Calculated properties

compound, symmetry, case, measured, method, computed band gap [eV]
hexagonal boron monophosphide, No. 194, +1% axial strain in the [11̄00] direction, unstrained BP (phase not stated): band gap = 2.1 eV (approximate value), LDA, 0.0
monoclinic Ga₆SbBi₅, No. 8, -1.5% axial strain in the [010] direction, -, rev-vdW-DF2, 0.0
monoclinic InScAl₂O₆, No. 14, +1% (001) biaxial strain, -, HSE06, 3.3
trigonal ScInGa₂O₆, No. 156, +1% (0001) biaxial strain, -, GW (G₀W₀@PBE), 3.2
tetragonal ordered In₀.₅Al₀.₅P, No. 115, -, "In0.5Al0.5P (alloy, F-43m): smallest direct gap = 2.69 eV (film, 5 K)", HSE06, 2.3
Ruddlesden-Popper distrontium stannate, No. 139, +2% (001) biaxial strain, "unstrained Sr2SnO4 (Cmce): optical gap = 4.6 eV (roughly, at an unstated temperature, by optical absorption)", HSE06@PBE, 4.2
hexagonal dicobalt germanide, No. 194, under 4 GPa pressure, "Co2Ge (hexagonal, P63/mmc) at ambient pressure: band gap = 0 eV (metallic, no gap)", PBE, 0.0
hexagonal MnRh₆Co, No. 187, -, -, PBEsol, 0.0
zinc-blende SnC, F-43m, -, -, GW (G₀W₀@PBE), 1.3
tetragonal Cs₂FCl, No. 127, lattice fixed to that of Cs₂FBr, -, HSE06@PBE, 5.8
tetragonal NaBiHf₂O₆, No. 99, -, -, r2SCAN, 3.3
orthorhombic barium metatitanate, -, -2.4% (100) biaxial strain, "unstrained BaTiO3 (tetragonal, P4mm): band gap = 3.3 eV", GW (G₀W₀@PBEsol), 3.8